Relaxed structures from a DFT study of Se on O's site in BeO (P63mc)

They can include metastable forms and reference structures, such as a clean host or a free molecule. Learned potentials proposed many of the starting structures, and made any amorphous part.

A periodic cell (Be52O51Se, charge +3, atomic moments summing to 0.8 μB), relaxed in r2SCAN with forces of up to 0.14 eV/Å left:
104
Lattice="6.7271 6.991 0 -2.6908 9.3213 0 4.0363 2.3303 8.741" pbc="T T T"
Be -1.345 8.422 0.068
Be 0.094 10.915 0.066
Se 6.927 8.428 1.356
O 1.381 3.881 1.625
O 0.033 6.166 1.636
O 2.72 6.204 1.638
O 5.377 6.18 1.632
O 1.356 8.518 1.649
O 4.018 8.521 1.626
O 5.391 10.904 1.624
O -1.264 8.416 1.697
O 0.13 10.842 1.702
O 2.743 10.862 1.657
O 1.36 13.17 1.664
O 4.029 13.199 1.661
Be 2.731 3.077 2.207
Be 4.011 5.364 2.168
Be 1.396 5.473 2.171
Be 0.07 7.669 2.21
Be 2.651 7.756 2.175
Be 1.459 10.059 2.197
Be 4.068 10.087 2.175
Be 2.711 12.404 2.173
Be 5.368 12.469 2.168
Be 4.058 14.721 2.208
Be 5 7.538 2.3
Be 6.733 10.533 2.29
Be -0.964 9.847 2.388
O 1.362 5.415 3.807
O 4.051 5.421 3.828
O 0.032 7.73 3.849
O 5.398 7.747 3.791
O 2.713 7.755 3.816
O 1.378 10.061 3.836
O 4.06 10.076 3.819
O 6.742 10.084 3.785
O 5.402 12.409 3.817
O 4.062 14.744 3.834
O 2.707 3.087 3.853
O 8.143 7.71 3.901
O 2.694 12.416 3.932
Be 4.007 3.896 4.295
Be 2.686 6.218 4.344
Be 2.71 10.788 4.335
Be 4.108 13.217 4.333
Be 1.365 3.883 4.361
Be 5.425 6.184 4.364
Be 1.363 8.512 4.388
Be 4.034 8.545 4.386
Be 6.766 8.517 4.36
Be 0.052 10.839 4.398
Be 5.367 10.865 4.383
Be 6.749 13.18 4.381
Be 5.417 15.477 4.424
O 2.675 6.23 5.972
O 5.415 6.229 5.979
O 1.348 8.539 6.026
O 4.044 8.542 6.012
O 6.741 8.541 5.987
O 2.695 10.852 6.006
O 5.375 10.866 6.009
O 8.048 10.868 5.974
Be 2.73 12.394 5.966
O 4.049 13.195 6.005
O 6.727 13.186 6.02
O 5.386 15.497 6.042
O 6.735 17.825 6.009
O 4.042 3.876 6.117
Be 4.042 5.601 6.442
Be 8.064 7.726 6.544
Be 2.684 7.783 6.547
Be 5.401 7.789 6.534
Be 9.281 10.004 6.455
Be 6.707 10.089 6.539
Be 8.065 12.427 6.535
Be 1.35 10.075 6.562
Be 4.046 10.09 6.558
Be 5.394 12.41 6.559
Be 4.047 14.745 6.559
Be 6.738 14.736 6.565
Be 3.938 3.941 7.793
O 4.028 5.509 8.067
O 9.35 10.069 8.081
O 6.72 5.411 8.213
O 8.069 7.744 8.194
O 2.688 7.777 8.196
O 5.394 7.771 8.18
O 4.022 10.111 8.203
O 6.713 10.092 8.184
O 5.36 12.42 8.211
O 8.079 12.417 8.188
O 6.729 14.743 8.214
O 8.076 17.093 8.217
O 2.491 12.536 8.581
Be 5.394 6.235 8.679
Be 4.045 8.529 8.717
Be 6.733 8.542 8.71
Be 9.398 8.516 8.686
Be 5.379 10.862 8.733
Be 8.046 10.871 8.693
Be 6.744 13.197 8.731
Be 9.407 13.222 8.692
Be 5.393 15.522 8.728
Be 8.066 15.517 8.733

A periodic cell (Be52O51Se, charge +1, atomic moments summing to 0.8 μB), relaxed in r2SCAN with forces of up to 0.35 eV/Å left:
104
Lattice="6.7271 6.991 0 -2.6908 9.3213 0 4.0363 2.3303 8.741" pbc="T T T"
O 0.008 6.218 1.649
O 1.331 8.558 1.649
Se 6.758 8.56 1.572
O 1.33 3.914 1.654
O 4.018 3.894 1.652
O 2.686 6.232 1.652
O 5.348 6.239 1.657
O -1.292 8.49 1.652
O 3.951 8.561 1.654
O 0.076 10.87 1.654
O 2.71 10.903 1.65
O 5.335 10.993 1.653
O 4.006 13.259 1.651
Be 2.693 3.102 2.194
Be 3.994 5.41 2.189
Be 1.356 5.493 2.189
Be 0.025 7.737 2.195
Be 2.62 7.787 2.188
Be 1.408 10.112 2.184
Be 4.029 10.137 2.193
Be 2.683 12.452 2.182
Be 5.338 12.525 2.186
Be 4.04 14.788 2.194
Be -1.059 9.928 2.318
Be 5.019 7.642 2.361
Be 6.657 10.502 2.35
O 2.684 3.116 3.841
O 1.347 5.459 3.828
O 4.03 5.451 3.834
O 0.009 7.774 3.845
O 2.681 7.789 3.834
O 1.36 10.111 3.831
O 4.044 10.117 3.838
O 2.688 12.45 3.833
O 5.376 12.461 3.834
O 4.034 14.791 3.836
O 8.124 7.748 3.903
O 5.326 7.767 3.899
O 6.716 10.174 3.899
Be 1.36 3.922 4.396
Be 4.034 3.896 4.361
Be 2.681 6.242 4.366
Be 5.385 6.211 4.399
Be 1.342 8.565 4.383
Be 4.002 8.582 4.418
Be 6.732 8.56 4.38
Be 0.027 10.883 4.398
Be 2.695 10.889 4.358
Be 5.35 10.92 4.418
Be 4.037 13.235 4.36
Be 6.727 13.221 4.383
Be 5.39 15.525 4.414
O 4.037 3.903 6.021
O 2.679 6.249 5.997
O 5.395 6.235 6.014
O 1.34 8.569 6.025
O 4.026 8.566 6.037
O 6.729 8.567 6.02
O 9.425 8.554 6.019
O 2.695 10.876 5.992
O 5.367 10.902 6.038
O 8.065 10.906 6.014
O 4.054 13.23 5.994
O 6.733 13.227 6.024
O 5.381 15.54 6.042
Be 2.655 3.106 6.492
Be 4.031 5.506 6.483
Be 2.74 12.419 6.477
Be 2.679 7.797 6.559
Be 5.383 7.793 6.553
Be 8.071 7.777 6.553
Be 1.351 10.118 6.554
Be 4.033 10.114 6.565
Be 6.718 10.121 6.553
Be 5.392 12.454 6.557
Be 8.073 12.455 6.554
Be 4.038 14.768 6.559
Be 6.73 14.777 6.566
O 4.031 5.518 8.098
O 9.373 10.097 8.114
O 2.752 12.415 8.09
O 6.715 5.445 8.211
O 2.679 7.804 8.203
O 5.385 7.79 8.203
O 8.066 7.778 8.206
O 4.044 10.11 8.204
O 6.72 10.113 8.2
O 5.401 12.446 8.201
O 8.083 12.449 8.208
O 6.726 14.78 8.212
O 8.068 17.123 8.21
Be 4.051 3.908 8.279
Be 5.374 6.241 8.704
Be 4.035 8.564 8.728
Be 6.725 8.563 8.727
Be 9.403 8.566 8.708
Be 2.708 10.884 8.716
Be 5.382 10.893 8.731
Be 8.055 10.894 8.715
Be 4.057 13.208 8.717
Be 6.736 13.229 8.739
Be 9.413 13.25 8.718
Be 5.374 15.545 8.736
Be 8.062 15.568 8.739

A periodic cell (Be52O51Se, charge -2), relaxed in r2SCAN with forces of up to 0.52 eV/Å left:
104
Lattice="6.7271 6.991 0 -2.6908 9.3213 0 4.0363 2.3303 8.741" pbc="T T T"
Be 2.734 10.853 0.015
Be 4.026 13.249 0.01
Be 3.175 6.507 0.19
Be 4.763 7.431 1.609
Se 6.569 8.446 1.624
O 3.985 3.831 1.659
O 1.351 3.938 1.663
O 0.01 6.209 1.661
O 2.698 6.239 1.742
O -1.308 8.452 1.664
O 1.286 8.541 1.661
O 0.033 10.839 1.658
O 2.682 10.912 1.659
O 5.344 10.974 1.664
O 4.039 13.2 1.661
O 5.342 5.95 1.782
O 3.784 8.673 1.812
Be 2.655 3.076 2.175
Be 1.361 5.471 2.171
Be 0.004 7.726 2.191
Be 1.382 10.097 2.175
Be 4.02 10.135 2.232
Be 2.685 12.439 2.167
Be 5.365 12.476 2.182
Be 4.027 14.736 2.225
Be 4.003 5.338 2.254
Be 2.59 7.819 2.277
Be -1.169 9.936 2.276
Be 6.691 10.338 2.272
O 2.682 3.097 3.83
O 1.34 5.454 3.836
O 1.366 10.095 3.829
O 2.703 12.441 3.819
O 5.39 12.457 3.845
O 4.007 5.429 3.875
O 8.122 7.724 3.888
O 0.009 7.759 3.858
O 2.651 7.779 3.906
O 4.047 10.144 3.882
O 6.718 10.171 3.887
O 4.061 14.757 3.872
O 5.345 7.767 4.04
Be 4.055 3.893 4.335
Be 1.337 3.913 4.366
Be 2.679 6.229 4.388
Be 5.386 6.253 4.375
Be 4.052 8.55 4.396
Be 6.687 8.533 4.363
Be 1.337 8.554 4.414
Be 0.014 10.854 4.362
Be 2.701 10.881 4.368
Be 5.37 10.908 4.407
Be 4.05 13.224 4.373
Be 6.737 13.209 4.394
Be 5.389 15.514 4.412
O 4.102 3.913 5.927
O 2.686 6.234 6.019
O 5.414 6.21 6.032
O 1.331 8.565 6.049
O 6.753 8.568 6.028
O 2.684 10.879 6
O 5.368 10.898 6.031
O 8.07 10.907 5.965
O 4.069 13.21 6.006
O 6.74 13.211 6.041
O 5.39 15.518 6.036
O 6.742 17.849 5.96
O 4.011 8.574 6.062
Be 2.718 3.122 6.359
Be 4.058 5.489 6.494
Be 8.07 7.77 6.544
Be 6.726 10.106 6.539
Be 2.735 12.422 6.489
Be 2.689 7.791 6.582
Be 5.395 7.789 6.588
Be 1.333 10.126 6.592
Be 4.028 10.104 6.572
Be 5.398 12.435 6.574
Be 8.093 12.422 6.589
Be 4.038 14.763 6.568
Be 6.732 14.764 6.588
O 9.541 10.172 7.851
O 4.054 5.508 8.103
O 8.085 7.701 8.145
O 6.683 10.153 8.136
O 2.773 12.416 8.1
O 6.727 5.424 8.216
O 2.67 7.792 8.216
O 5.324 7.753 8.185
O 4.033 10.109 8.208
O 5.403 12.44 8.215
O 8.103 12.424 8.216
O 6.733 14.751 8.223
O 8.069 17.124 8.219
Be 4.081 3.917 8.361
Be 5.382 6.271 8.711
Be 4.069 8.538 8.72
Be 9.25 8.723 8.728
Be 8.153 10.648 8.71
Be 2.68 10.875 8.73
Be 5.385 10.871 8.732
Be 4.049 13.198 8.732
Be 9.418 13.212 8.729
Be 5.377 15.535 8.738

A periodic cell (Be52O51Se, charge +4), relaxed in r2SCAN with forces of up to 0.20 eV/Å left:
104
Lattice="6.7271 6.991 0 -2.6908 9.3213 0 4.0363 2.3303 8.741" pbc="T T T"
Be 0.139 10.905 0.045
Be -1.343 8.425 0.066
Se 0.348 1.644 1.316
O 1.2 3.322 1.524
O 0.024 6.157 1.638
O 2.72 6.194 1.636
O 5.403 6.237 1.629
O 1.369 8.496 1.649
O 4.036 8.538 1.626
O 5.368 10.931 1.627
O 4.016 3.855 1.664
O -1.287 8.453 1.689
O 0.19 10.788 1.694
O 2.752 10.864 1.661
O 4.006 13.225 1.656
Be 2.801 2.965 2.229
Be 4.03 5.378 2.175
Be 0.045 7.714 2.208
Be 2.689 7.788 2.173
Be 1.488 10.031 2.205
Be 4.065 10.096 2.186
Be 2.703 12.404 2.178
Be 5.318 12.495 2.169
Be 4.041 14.749 2.211
Be 1.388 5.781 2.276
Be 5.024 7.573 2.316
Be -0.951 9.856 2.384
Be 6.638 10.69 2.424
O 2.7 3.074 3.837
O 1.351 5.394 3.778
O 4.055 5.422 3.829
O 0.03 7.726 3.841
O 2.72 7.751 3.812
O 5.407 7.758 3.805
O 1.382 10.049 3.841
O 4.059 10.075 3.83
O 6.719 10.093 3.825
O 5.396 12.405 3.814
O 4.062 14.749 3.833
O 8.139 7.715 3.894
O 2.689 12.413 3.927
Be 4.006 3.891 4.297
Be 2.709 6.222 4.348
Be 2.707 10.785 4.343
Be 4.096 13.221 4.331
Be 1.368 3.86 4.375
Be 5.43 6.193 4.365
Be 1.365 8.508 4.394
Be 4.042 8.545 4.398
Be 6.763 8.51 4.379
Be 0.054 10.823 4.409
Be 5.341 10.866 4.426
Be 6.72 13.186 4.396
Be 5.413 15.482 4.424
O 2.661 6.229 5.953
O 5.414 6.225 5.981
O 1.351 8.536 6.028
O 4.045 8.536 6.023
O 6.74 8.532 6.005
O 2.699 10.848 6.013
O 5.371 10.862 6.029
O 8.049 10.867 5.974
Be 2.728 12.392 5.965
O 4.054 13.189 5.997
O 6.728 13.185 6.014
O 5.392 15.498 6.037
O 6.734 17.817 6.011
O 4.032 3.869 6.095
Be 4.027 5.587 6.407
Be 2.681 7.781 6.548
Be 5.4 7.781 6.534
Be 9.274 9.992 6.463
Be 6.707 10.082 6.548
Be 8.062 12.425 6.535
Be 4.059 14.735 6.534
Be 8.07 7.722 6.551
Be 1.353 10.075 6.565
Be 4.042 10.085 6.571
Be 5.397 12.406 6.558
Be 6.742 14.738 6.566
Be 3.933 3.932 7.76
O 3.993 5.505 8.023
O 9.365 10.077 8.091
O 6.739 5.405 8.189
O 5.394 7.728 8.213
O 8.078 7.746 8.206
O 2.684 7.781 8.201
O 4.026 10.104 8.218
O 6.722 10.078 8.192
O 5.381 12.41 8.201
O 8.076 12.419 8.186
O 6.728 14.744 8.218
O 8.085 17.103 8.22
Be 5.372 6.168 8.541
O 2.526 12.6 8.567
Be 4.045 8.517 8.699
Be 6.739 8.528 8.701
Be 9.412 8.537 8.688
Be 5.392 10.855 8.729
Be 8.058 10.873 8.69
Be 6.751 13.195 8.732
Be 9.389 13.229 8.678
Be 5.394 15.526 8.72
Be 8.057 15.527 8.725

A periodic cell (Be52O51Se, charge +4), relaxed in r2SCAN with forces of up to 0.39 eV/Å left:
104
Lattice="6.7271 6.991 0 -2.6908 9.3213 0 4.0363 2.3303 8.741" pbc="T T T"
Be 2.693 10.883 -0.001
Be 1.345 13.212 0.003
Be 4.014 13.188 0.012
Be -1.349 8.393 0.052
Se 0.51 1.505 1.315
O 0.023 6.17 1.649
O 5.388 10.908 1.631
O 4.014 3.835 1.686
O 1.378 3.996 1.654
O 2.722 6.236 1.659
O 5.377 6.181 1.667
O -1.265 8.36 1.697
O 1.347 8.536 1.671
O 4.075 8.538 1.658
O -0.335 10.911 1.69
O 2.697 10.857 1.681
O 4.001 13.184 1.684
Be 4.014 5.388 2.187
Be 1.392 5.511 2.197
Be 0.069 7.622 2.218
Be 2.688 7.747 2.198
Be 4.1 10.097 2.198
Be 2.68 12.411 2.203
Be 5.354 12.471 2.182
Be 4.028 14.705 2.224
Be 2.653 3.212 2.251
Be 5.069 7.548 2.331
Be 1.625 9.937 2.293
Be 6.736 10.555 2.283
Be -0.913 9.606 2.536
O 1.345 5.446 3.839
O 4.032 5.438 3.848
O 2.694 7.783 3.832
O 5.386 7.759 3.828
O 1.332 10.085 3.823
O 4.042 10.095 3.833
O 6.74 10.094 3.785
O 5.389 12.422 3.833
O 2.681 3.109 3.869
O 8.099 7.711 3.929
O 0.005 7.76 3.858
O 4.045 14.75 3.857
O 2.672 12.427 3.961
Be 3.985 3.922 4.324
Be 4.095 13.226 4.35
Be 1.34 3.912 4.394
Be 2.67 6.239 4.368
Be 5.403 6.201 4.386
Be 1.34 8.511 4.421
Be 6.726 8.539 4.388
Be 4.026 8.556 4.405
Be 2.701 10.809 4.363
Be 0.013 10.881 4.427
Be 5.36 10.881 4.396
Be 6.731 13.191 4.403
Be 5.373 15.463 4.487
O 2.658 6.256 5.992
O 5.4 6.252 5.996
O 9.411 8.535 6.035
O 1.328 8.559 6.039
O 4.031 8.559 6.026
O 6.731 8.566 6.011
O 2.678 10.86 6.015
O 5.37 10.883 6.025
O 8.047 10.886 6.013
Be 2.716 12.405 5.957
O 4.034 13.211 6.029
O 6.711 13.207 6.041
O 4.023 3.893 6.124
O 5.37 15.518 6.075
Be 4.025 5.645 6.454
Be 9.281 10.032 6.489
Be 2.671 7.805 6.565
Be 5.39 7.814 6.55
Be 8.051 7.753 6.575
Be 1.334 10.088 6.584
Be 4.04 10.1 6.565
Be 6.703 10.108 6.565
Be 5.385 12.424 6.559
Be 8.054 12.451 6.558
Be 4.022 14.775 6.565
Be 6.724 14.753 6.591
Be 3.963 3.976 7.758
O 4.023 5.53 8.073
O 6.696 5.442 8.223
O 2.678 7.793 8.212
O 5.392 7.804 8.191
O 8.07 7.772 8.222
O 4.029 10.118 8.211
O 6.726 10.123 8.214
O 9.417 10.123 8.189
O 5.339 12.44 8.244
O 8.064 12.44 8.212
O 6.71 14.753 8.237
O 8.065 17.091 8.235
O 2.537 12.492 8.479
Be 5.378 6.288 8.699
Be 4.04 8.538 8.725
Be 9.409 8.528 8.739
Be 6.734 8.568 8.733
Be 5.377 10.871 8.735
Be 8.061 10.902 8.731
Be 9.397 13.24 8.7
Be 4.083 13.263 8.655

A periodic cell (Be112O111Se), relaxed in r2SCAN:
224
Lattice="-1.3454 11.6517 -4.3705 -9.4179 6.991 4.3705 9.4179 -2.3303 8.741" pbc="T T T"
O -1.345 8.538 -2.719
O -2.763 10.789 -2.715
O 0.074 10.788 -2.715
O -4.146 13.186 -2.713
Be -1.345 10.093 -2.181
Be -2.965 12.269 -2.067
O 0.001 3.173 -0.646
O -1.348 5.457 -0.543
O -2.692 7.774 -0.538
O 0.003 7.776 -0.537
O -4.054 10.08 -0.527
O -1.345 10.104 -0.527
O 1.364 10.082 -0.526
O -5.405 12.421 -0.526
O -2.76 12.388 -0.454
O -6.723 14.754 -0.538
Be 0.002 1.554 -0.386
Be -1.34 3.905 -0.012
Be -2.693 6.225 -0.004
Be 0.001 6.228 -0.004
Be -4.042 8.537 0.003
Be -1.345 8.548 -0.001
Be 1.355 8.539 0.004
Be -2.705 10.847 0.039
Be 0.014 10.847 0.038
Be -5.391 10.869 0.006
Be -6.737 13.204 0.003
Be -4.067 13.206 0.038
Be -8.066 15.527 -0.005
Se 0.002 1.555 1.625
O -5.383 6.214 1.648
O -2.71 6.249 1.647
O 2.712 6.249 1.65
O -6.709 8.551 1.623
O 4.042 8.554 1.648
O -8.058 10.887 1.622
O -9.419 13.204 1.646
O -1.345 13.202 1.645
O -8.052 15.501 1.647
O -5.376 15.531 1.649
O -4.041 3.888 1.653
O -1.382 3.992 1.657
O 1.384 3.991 1.657
O 0.001 6.246 1.653
O -4.039 8.55 1.652
O -1.346 8.552 1.652
O 1.351 8.551 1.655
O -5.382 10.873 1.657
O -2.694 10.862 1.676
O 0 10.863 1.675
O 2.689 10.877 1.654
O -6.723 13.2 1.652
O -4.048 13.208 1.674
Be -2.695 3.111 2.19
Be 2.696 3.109 2.191
Be -4.038 5.442 2.183
Be 4.04 5.441 2.185
Be -1.375 5.509 2.188
Be 1.377 5.507 2.188
Be -5.375 7.767 2.18
Be -2.697 7.786 2.186
Be 0.001 7.787 2.187
Be 2.701 7.787 2.187
Be -6.728 10.097 2.179
Be -4.043 10.096 2.196
Be -1.347 10.095 2.201
Be 1.349 10.099 2.195
Be 4.033 10.103 2.181
Be -8.07 12.435 2.18
Be -5.386 12.422 2.196
Be -2.692 12.426 2.185
Be 0.002 12.427 2.185
Be -6.714 14.744 2.185
Be -9.415 14.755 2.182
Be -4.041 14.758 2.197
Be -8.027 17.028 2.187
Be 1.622 0.617 2.303
Be 0.001 3.426 2.304
O -8.016 7.735 3.724
O 4.064 0.772 3.845
O -2.686 3.104 3.844
O 2.689 3.103 3.845
O 5.384 3.107 3.836
O -6.713 5.425 3.827
O -4.028 5.436 3.834
O 4.032 5.434 3.835
O -1.35 5.462 3.845
O 1.353 5.461 3.845
O -5.365 7.762 3.829
O -2.687 7.776 3.836
O 0 7.778 3.838
O 2.689 7.773 3.837
O 5.37 7.757 3.827
O -6.735 10.094 3.84
O -4.041 10.098 3.843
O -1.348 10.1 3.845
O 1.342 10.1 3.84
O 4.023 10.096 3.829
O -8.069 12.447 3.829
O -5.384 12.423 3.843
O -2.691 12.427 3.837
O 0 12.429 3.837
O -6.719 14.758 3.836
O -4.039 14.755 3.839
O 1.415 0.736 3.917
O 0.001 3.186 3.917
Be 4.048 -0.781 4.376
Be 0.001 1.552 4.351
Be 2.724 1.554 4.409
Be 5.396 1.555 4.375
Be -4.034 3.882 4.367
Be -1.362 3.91 4.407
Be 1.365 3.909 4.407
Be 4.037 3.881 4.369
Be -8.053 6.207 4.358
Be -5.371 6.208 4.366
Be -2.692 6.226 4.374
Be 0.002 6.227 4.375
Be 2.695 6.223 4.374
Be 5.376 6.207 4.365
Be -6.713 8.531 4.359
Be -4.028 8.546 4.371
Be -1.343 8.55 4.373
Be 1.344 8.549 4.372
Be 4.03 8.543 4.367
Be 6.711 8.539 4.357
Be -8.076 10.894 4.359
Be -5.386 10.871 4.378
Be -2.694 10.876 4.373
Be -0.004 10.878 4.372
Be 2.684 10.874 4.37
Be 5.37 10.864 4.359
Be -6.721 13.212 4.37
Be -4.036 13.201 4.371
Be -1.345 13.202 4.369
Be 1.347 13.202 4.371
Be -5.377 15.536 4.37
Be -2.689 15.524 4.354
O 6.713 -0.766 5.993
O 2.704 1.555 6.045
O 5.387 1.555 6.026
O -1.355 3.89 6.043
O 1.358 3.888 6.043
O 4.036 3.874 6.021
O 6.725 3.885 6.018
O -5.355 6.2 6.022
O -2.682 6.216 6.023
O 0.002 6.215 6.025
O 2.689 6.209 6.024
O 5.363 6.18 6.016
O -6.616 8.523 6.027
O -3.997 8.547 6.02
O -1.336 8.547 6.021
O 1.339 8.544 6.021
O 4.013 8.531 6.021
O -5.377 10.878 6.026
O -2.692 10.879 6.022
O -0.01 10.877 6.02
O 2.653 10.874 6.019
O -4.035 13.203 6.02
O -1.346 13.204 6.022
O 1.344 13.201 6.02
O -2.691 15.518 5.992
Be 6.731 0.779 6.55
Be 0.001 3.103 6.549
Be 8.07 3.115 6.548
Be -4.038 14.754 6.548
Be -1.345 14.757 6.547
Be 4.045 0.776 6.565
Be 2.699 3.104 6.567
Be 5.385 3.106 6.556
Be -4.021 5.429 6.554
Be -1.343 5.441 6.561
Be 1.347 5.439 6.561
Be 4.029 5.418 6.554
Be 6.726 5.434 6.552
Be 5.338 7.707 6.558
Be -5.306 7.76 6.559
Be -2.671 7.77 6.553
Be 0.001 7.769 6.554
Be 2.679 7.761 6.552
Be -4.031 10.101 6.556
Be -1.349 10.103 6.551
Be 1.324 10.1 6.553
Be 3.962 10.09 6.559
Be -2.69 12.43 6.555
Be -0.002 12.429 6.555
Be 2.687 12.428 6.553
O 8.018 -1.585 8.095
O 4.042 0.775 8.212
O 6.737 0.775 8.211
O 0.002 3.099 8.196
O 2.697 3.102 8.208
O 5.385 3.106 8.207
O -4.029 5.433 8.201
O -1.343 5.438 8.207
O 1.347 5.435 8.206
O 4.036 5.427 8.202
O -2.684 7.771 8.197
O 0.001 7.77 8.203
O 2.687 7.765 8.198
O -1.348 10.105 8.199
O 1.337 10.102 8.201
O -2.691 12.431 8.206
O 0 12.431 8.206
O -1.344 14.766 8.208
Be 5.387 1.553 8.745
Be 1.347 3.871 8.725
Be 4.038 3.879 8.742
Be -2.694 6.22 8.726
Be 0.002 6.215 8.728
Be 2.698 6.215 8.726
Be -1.349 8.553 8.724
Be 1.35 8.55 8.725
Be -2.691 10.878 8.739
Be -0.005 10.878 8.738
Be -1.345 13.208 8.742
O 1.349 3.864 10.364
O 0.001 6.215 10.38
O -1.357 8.559 10.363
Be 2.695 3.099 10.919
Be -1.382 5.415 10.855
Be 1.385 5.414 10.855
Be 0.001 7.814 10.856
